Compound & Symmetry & Functional & Volume per atom [Å³ per atom] & expt. \\
\hline
SrCa(CO3)2 & Pmc21 & r2SCAN+rVV10 & 12.1 & volume 12.24 Å³/atom (diffraction) \\
monoclinic manganese pyroantimonate (Mn$_2$Sb$_2$O$_7$) & #12 & r2SCAN+U & 14.5 & Mn2Sb2O7 (P3121): volume 11.80 Å³/atom (diffraction) \\
orthorhombic Sc2 Se2 Te1 & #70 & r2SCAN meta-GGA & 26.4 & - \\
orthorhombic Cd2 Se4 Sn1 & #74 & r2SCAN+rVV10 & 26.4 & - \\
distorted rutile molybdenum(IV) oxide & - & r2SCAN0 & 10.9 & volume 10.96 Å³/atom (diffraction) \\
hexagonal Ba4 Ir2 O9 & #194 & r2SCAN meta-GGA & 16.6 & - \\
rhombohedral Hf4 N3 & #160 & r2SCAN meta-GGA & 13.2 & - \\
orthorhombic As1 Mn2 O6 Sb1 & #62 & r2SCAN+U & 13.9 & - \\